At the DFT (r2SCAN) level, Au on the Zn site in CaPtZnAl2 (I4mm, No. 107) (1 in every 9 substituted) shows a length of lattice vector a of 4.164 Å, a lattice parameter c of 11.03 Å, an average distance from the dopant site to its 5 nearest neighbors of 2.621 Å and a ΔV/V (per-atom volumes) of 0.248 %. According to DFT (r2SCAN), Si on the Ga site (site 3 of 3) in La2IrPt3Ga4 (C222, No. 21) (1 in every 12 substituted) has a length of lattice vector a of 6.024 Å, a cell parameter along the b axis of 6.040 Å, a lattice parameter c of 10.52 Å, an average distance from the dopant site to its 5 nearest neighbors of 2.418 Å and a ΔV/V (per-atom volumes) of -0.659 %. At the DFT (r2SCAN) level, Ga2Al4N5P (P3m1, No. 156) shows a length of lattice vector a of 3.232 Å and a lattice parameter c of 15.98 Å. According to DFT (r2SCAN), LaY4P5 (Immm, No. 71) has a length of lattice vector a of 4.070 Å, a cell parameter along the b axis of 5.774 Å, a lattice parameter c of 20.39 Å, a D_calc of 4.502 g/cc, an average nearest-neighbor distance ⟨d_NN⟩ of 2.851 Å and a separation of the closest pair of atoms of 2.836 Å. According to r2SCAN+rVV10, GeAs2Te4 (R-3m, No. 166) has a length of lattice vector a of 4.084 Å and a lattice parameter c of 40.37 Å. Experimentally, it has a = 4.083, c = 40.38 Å (trigonal). According to r2SCAN+rVV10, Se on the I site (3-fold site) in SrIn2I4 (C2/m, No. 12) (1 in every 20 substituted) has a length of lattice vector a of 15.32 Å, a cell parameter along the b axis of 4.687 Å, a lattice parameter c of 10.50 Å, an average distance from the dopant site to its 3 nearest neighbors of 2.806 Å and a ΔV/V (per-atom volumes) of -1.546 %. At the DFT (r2SCAN) level, V4AuC3 (P63/mmc, No. 194) shows a length of lattice vector a of 2.920 Å and a lattice parameter c of 23.06 Å. According to DFT (r2SCAN), In on the Hf site in Co2HfSi2 (I4/mmm, No. 139) (with 20% indium) has a length of lattice vector a of 3.730 Å, a lattice parameter c of 9.502 Å, an average distance from the dopant site to its 16 nearest neighbors of 2.954 Å and a ΔV/V (per-atom volumes) of 1.150 %. At the hybrid DFT (HSE06) level, Y2CoNiO6 (R-3, No. 148) shows a length of lattice vector a of 5.395 Å and a lattice parameter c of 12.53 Å. According to DFT (PBEsol), Mn2FeMoO6 (R3, No. 146) (remark: doubtful) has a length of lattice vector a of 4.936 Å and a lattice parameter c of 14.20 Å. Measurements on it find a = 5.25, c = 13.835 Å (295 K). At the DFT (r2SCAN) level, Li on the Ge site in CuAl2-type FeGe2 (1 in every 16 substituted) shows a length of lattice vector a of 5.946 Å, a lattice parameter c of 4.884 Å, an average distance from the dopant site to its 15 nearest neighbors of 2.887 Å and a ΔV/V (per-atom volumes) of 0.167 %. According to DFT (r2SCAN), RbKBrI (P4/mmm) has a length of lattice vector a of 4.948 Å, a lattice parameter c of 7.115 Å, a D_calc of 3.159 g/cc, an average nearest-neighbor distance ⟨d_NN⟩ of 3.499 Å and a separation of the closest pair of atoms of 3.499 Å.